[r²SCAN+D3(BJ)] Bi₂OS₂ (P4/nmm) (remark: without LO-TO splitting): highest-frequency Γ mode without LO–TO splitting = 484 cm-1
[PBEsol0] RbCrS₂ (R3m), +2% isotropic strain within the (101̄0) plane (remark: without LO-TO splitting): highest-frequency Γ mode without LO–TO splitting = 350 cm-1
[PBEsol] Ga₂AlP₂As (P3m1) (remark: without LO-TO splitting): highest-frequency Γ mode without LO–TO splitting = 434 cm-1
[LDA] S (Cmme), at 1 GPa (remark: without LO-TO splitting): highest-frequency Γ mode without LO–TO splitting = 728 cm-1; vs experiment: S (orthorhombic (rhombic), Fddd) at ambient pressure: highest zone-centre phonon 473 cm⁻¹ (polycrystal, 300 K, Raman-active Ag internal mode, Raman scattering)
[r²SCAN+rVV10] Fe₂Ga₂S₅ (P3̄m1) (remark: not the ground state; without LO-TO splitting): highest-frequency Γ mode without LO–TO splitting = 438 cm-1
[PET-MAD-S 1.6 (machine-learned potential)] CuZn₆ (Fm3̄m) (remark: without LO-TO splitting): highest-frequency Γ mode without LO–TO splitting = 249 cm-1
[r²SCAN] K₃In₂Br₅ (I4/mmm) (remark: without LO-TO splitting): highest-frequency Γ mode without LO–TO splitting = 137 cm-1
[r²SCAN+D3(BJ)] scheelite-type scandium orthovanadate (remark: without LO-TO splitting): highest-frequency Γ mode without LO–TO splitting = 844 cm-1; vs experiment: highest zone-centre phonon 826.1 cm⁻¹ (powder, Raman)
[rVV10] BI₃ (triiodoborane) (P6₃/m) (remark: without LO-TO splitting): highest-frequency Γ mode without LO–TO splitting = 651 cm-1
[PBEsol] Mg₂Pb₂SSe₃ (P3m1) (remark: without LO-TO splitting): highest-frequency Γ mode without LO–TO splitting = 319 cm-1
[HSE06] SrPbCdO₂Br₂ (Cm), keeping the BaPbCdO₂Br₂ lattice (remark: without LO-TO splitting): highest-frequency Γ mode without LO–TO splitting = 495 cm-1
[r²SCAN+D3(BJ)] TaSbO5 (P4/n) (remark: without LO-TO splitting): highest-frequency Γ mode without LO–TO splitting = 913 cm-1
[HSE06] Ga₂Sb₂TeS₃Se₂ (P1), keeping the Ga₂Al₂TeS₃Se₂ lattice (remark: without LO-TO splitting): highest-frequency Γ mode without LO–TO splitting = 370 cm-1
[optPBE-vdW] Cu₂CdSnSSe₃ (Cm), uniaxial strain ∥ [010]: +3% (remark: without LO-TO splitting): highest-frequency Γ mode without LO–TO splitting = 282 cm-1
[MACE-MPA-0 (machine-learned potential)] BaPtAl3 (I4mm) (remark: without LO-TO splitting): highest-frequency Γ mode without LO–TO splitting = 245 cm-1
[PBEsol] Ti₂Rh (I4/mmm), (001) plane strained biaxially by -3.6%, remaining dimensions unchanged (remark: without LO-TO splitting): highest-frequency Γ mode without LO–TO splitting = 373 cm-1